Computed values

Formula, Symmetry, Theory, Volume [Å³ per atom], experiment
SrMoO4, I41/amd, DFT (PBEsol), 16.5, SrMoO4 (I41/a): volume 14.55 Å³/atom (diffraction)